Task: estimate the GGA-PBEsol result for a free-standing 2D crystal of AlSe (aluminium monoselenide) (uniaxial strain of +0.75% parallel to the shortest primitive vector).
Answer: calculated smallest direct gap 2.513 eV

Task: estimate the vdW-DF-cx result for high-temperature clinoenstatite (magnesium metasilicate) [C2/c, no. 15].
Answer: calculated smallest direct gap 4.686 eV
Measurements on MgSiO3 (enstatite, Pbca) find a band gap of 8.8 eV (300 K, normal-incidence specular reflectance).

Q: What does HSE06@PBE give for InGa2P3 [P3m1, no. 156]?
A: The calculated smallest direct gap is 1.426 eV.

Task: estimate the HSE06@PBE result for ordered AsSbSe0.5Te2.5 [Pm, no. 6].
Answer: calculated smallest direct gap 0.669 eV

Q: What does GGA-PBEsol give for ScBiAl2O6 [R3, no. 146]?
A: The calculated smallest direct gap is 3.016 eV.

Q: What does RPBE give for trigonal dilithium hexafluorozirconate ((0001) plane strained biaxially by +1%)?
A: The calculated smallest direct gap is 7.007 eV.

Q: What does GGA-PBE give for Y3TlZnP4 [P-43m, no. 215]?
A: The calculated smallest direct gap is 1.831 eV.

Task: estimate the LDA result for ordered Ga0.5Al0.5N [R3m, no. 160] (uniaxially strained by -0.75% along [11-20]).
Answer: calculated smallest direct gap 2.748 eV

Q: What does r2SCAN+rVV10 give for GeBi2Te4 [R-3m, no. 166] (at 8 GPa) (remark: doubtful: the gap is so narrow that the bands may be crossed or inverted)?
A: The calculated smallest direct gap is 0.138 eV.
Experiment gives GeBi2Te4 (R-3m) at ambient pressure a band gap of 0.18 eV.

Q: What does PBE+D3 give for AuI (aurous iodide) [P42/ncm, no. 138]?
A: The calculated smallest direct gap is 1.363 eV.

Task: estimate the PBE+D3(BJ) result for CaSnO2 [P4mm, no. 99] (in the unit cell of PbSnO2).
Answer: calculated smallest direct gap 1.920 eV

Task: estimate the WC result for GaP (gallium monophosphide).
Answer: calculated smallest direct gap 1.469 eV
In the lab, GaP (F-43m) shows a smallest direct gap of 2.78 eV (zincblende, 300 K).

Task: estimate the PBE0 result for AgCuHgI4 [P222, no. 16] ((100) plane strained biaxially by +0.8%).
Answer: calculated smallest direct gap 1.725 eV

Task: estimate the GW (G0W0@PBE) result for PbSnSSe [Amm2, no. 38] (remark: doubtful: the step to a band edge, which was taken from another method's bands, may not hold here).
Answer: calculated smallest direct gap 1.040 eV

Task: estimate the r2SCAN+D3(BJ) result for SbBN2 [R3].
Answer: calculated smallest direct gap 3.038 eV

Q: What does GGA-PBEsol give for InAlO3 [R32, no. 155] (uniaxially strained by +0.75% along [1-100])?
A: The calculated smallest direct gap is 2.736 eV.

Q: What does GW (G0W0@LDA) give for YTaO4 (yttrium orthotantalate) [P-4m2, no. 115] (at 2 GPa)?
A: The calculated smallest direct gap is 4.450 eV.
Measurements on YTaO4 (C2/c) at ambient pressure find an optical gap of 5.0 eV (single crystal, absorption edge from Tauc plots of polarized transmittance).

Task: estimate the GGA-PBE result for ordered Hf0.5Zr0.5GeO4 [I-4, no. 82] ((100) plane strained biaxially by +1%).
Answer: calculated smallest direct gap 3.997 eV

Task: estimate the GGA-PBEsol result for ScZn2Se3F [P-6m2, no. 187] (at 4 GPa).
Answer: calculated smallest direct gap 1.237 eV

Task: estimate the GGA-PBE result for ordered In0.5Ga0.5N [P63mc, no. 186] (at 2 GPa) (remark: doubtful: the gap is so narrow that the bands may be crossed or inverted).
Answer: calculated smallest direct gap 0.115 eV
When In0.5Ga0.5N (alloy, wurtzite, P63mc) is measured, the band gap is 1.75 eV (film, 295 K, optical absorption).

Task: estimate the WC result for gamma-trigermanium tetranitride [Fd-3m, no. 227].
Answer: calculated smallest direct gap 2.086 eV

Q: What does r²SCAN give for Ba3ZrTi2O9 [Cmm2, no. 35] ((100) plane strained biaxially by -0.8%)?
A: The calculated smallest direct gap is 2.857 eV.

Q: What does GW (G0W0@PBEsol) give for SrPbZr2O6 [Pmm2, no. 25]?
A: The calculated smallest direct gap is 4.460 eV.

Task: estimate the GW (G0W0@PBE) result for cubic perovskite strontium titanium oxide (under uniaxial strain of +1.5% in the [111] direction, other dimensions fixed).
Answer: calculated smallest direct gap 3.662 eV
Experiment gives unstrained SrTiO3 (Pm-3m) a smallest direct gap of 3.85 eV (spectroscopic ellipsometry at room temperature).

Q: What does GGA-PBE give for B6N5P [Cm] (+1.2% biaxial strain in the (001) plane)?
A: The calculated smallest direct gap is 2.116 eV.

Q: What does GGA-PBE give for La2Zr2O7 (lanthanum zirconium oxide) [Fd-3m, no. 227] (uniaxially strained by +3% along [001])?
A: The calculated smallest direct gap is 3.912 eV.

Task: estimate the r²SCAN result for ScGaN2 [P3m1].
Answer: calculated smallest direct gap 1.959 eV

Task: estimate the GGA-PBEsol result for zinc-blende Si0.5Ge0.5.
Answer: calculated smallest direct gap 1.533 eV

Q: What does revPBE give for Hf2TiSiO8 [I-4m2, no. 119]?
A: The calculated smallest direct gap is 3.697 eV.

Task: estimate the HSE03 result for Cd2BVO6 [R3, no. 146] (in the unit cell of Mg2BVO6).
Answer: calculated smallest direct gap 3.754 eV

Task: estimate the PBE+D3(BJ) result for MoSeTe [R3m, no. 160] ((0001) plane strained biaxially by -2.4%).
Answer: calculated smallest direct gap 1.279 eV

Q: What does GW (G0W0@PBE) give for cubic cadmium(II) sulfide [F-43m, no. 216]?
A: The calculated smallest direct gap is 2.180 eV.
In the lab, CdS (F-43m) shows a band gap of 2.5 eV.